DFT results

crystal & space group & case & measured & theory & remark & theoretical energy gap [eV] \\
\hline
Al$_5$P$_4$As & I-4m2, #119 & - & - & MS-B86bl & - & 1.82 \\
In$_2$S$_2$Te & Immm, #71 & - & - & DFT-HSE06 & - & 0.00 \\
YCuMo2O8 & P-1 & - & - & evGW0@r2SCAN & - & 1.72 \\
TlPF6 & R-3m & -0.8% biaxial strain in the (0001) plane & - & DD-r2SCANH & - & 9.65 \\
CuGe2P3 & Imm2 & - & CuGe2P3 (phase not stated): band gap 0.9 eV (298 K) & DFT-HSE06 & doubtful & 0.45 \\
ScCl$_2$Br & C2/m, #12 & - & - & HSE06+D3 & - & 4.74 \\
FeNi5 & Cmmm & - & - & vdW-DF-C09 & - & 0.00 \\
HfTiTe$_6$ & Pm, #6 & - & - & r2SCAN+rVV10 & - & 0.00 \\
HgPb$_3$Se$_3$Te & R3m, #160 & - & - & DFT-HSE06 & - & 1.12 \\
AgHg$_2$GaS$_4$ & I-42m, #121 & ε$_{biax}$ = +2% in the (001) plane, all other strains zero & - & r2SCAN+SOC & - & 0.44 \\
MgSe & Pmmn, #59 & - & MgSe (zinc blende, F-43m): band gap 4.05 eV (300 K) & DFT-HSE06 & - & 3.62 \\
YNiGa & P63/mmc & - & - & DFT-PBEsol & - & 0.00 \\
L21 Co$_2$FeSi & - & (001)-plane biaxial strain: +1.5% & - & r2SCAN+SOC & - & 0.00 \\
V2CSn & R-3m & - & - & r2SCAN+SOC & - & 0.00 \\
Ge$_2$N$_2$O & Cmc2$_1$, #36 & - & - & DFT-HSE06 & - & 4.45 \\
CaHOF & R3m, #160 & ε$_{biax}$ = +1.6% in the (0001) plane, all other strains zero & - & DFT-HSE06 & - & 6.53 \\
In$_2$Ga$_5$P$_7$ & R3m, #160 & - & - & DFT-PBEsol & - & 0.86 \\
AlHfBi & P4/nmm, #129 & lattice parameters set to MgHfBi values & - & DFT-r2SCAN & - & 0.00 \\
RaCu$_2$Cl$_6$ & Immm, #71 & - & - & DFT-HSE06 & doubtful: it relaxed to a cell whose proportions differ from the given one's by over 8% & 0.00 \\
zinc-blende BeSe & - & external pressure of 20 GPa & BeSe (F-43m) at ambient pressure: band gap 4.2 eV & DFT-HSE06 & - & 3.05 \\
BeHg3S4 & I-42m & +0.5% biaxial strain in the (001) plane & - & GW (G0W0@r2SCAN) & - & 1.31 \\
Fr$_2$Na$_3$Cl$_5$ & C2/m, #12 & - & - & HISS & - & 6.34 \\
Zn$_5$SSe$_3$Te & R3m, #160 & - & - & B1WC & - & 1.27 \\
InAlN$_2$ & R3m, #160 & ε$_{biax}$ = +3% in the (10-10) plane, all other strains zero & Al0.5In0.5N (alloy, wurtzite, P63mc): optical gap 2.56 eV (film, sputtered on sapphire, degenerate n-type 10^20-10^21 cm-3, Burstein-Moss shifted) & GW (G0W0@PBE) & - & 1.27 \\
Sn3P4 & P-43m & - & - & DFT-HSE06 & - & 1.49 \\
Ga$_2$AlB$_2$Sb$_5$ & Cm, #8 & - & - & B3LYP & - & 1.21 \\
GeSi$_5$N$_8$ & F-43m, #216 & - & - & rSCAN & - & 4.11 \\
IrAsTe & P2$_1$3, #198 & lattice parameters set to IrSbTe values & - & DFT-r2SCAN & - & 0.96 \\
YPt$_2$Ge$_2$ & I4/mmm, #139 & - & - & DFT-PBEsol & - & 0.00 \\
Cu$_2$Bi$_2$O$_2$SSe & P4mm, #99 & +2.4% strain along [001], no Poisson relaxation & unstrained BiCuOS0.5Se0.5 (alloy, P4/nmm): band gap 0.89 eV (infrared diffuse reflectance) & r2SCAN+D4 & - & 0.70 \\
zinc-blende CdS & F-43m & +3% shear strain between [110] and [001] & unstrained CdS (cubic, F-43m): band gap 2.5 eV (298 K) & DFT-r2SCAN & - & 1.47 \\
KInO$_2$ & R-3m, #166 & lattice parameters set to KLuO$_2$ values & - & B3LYP & - & 3.50 \\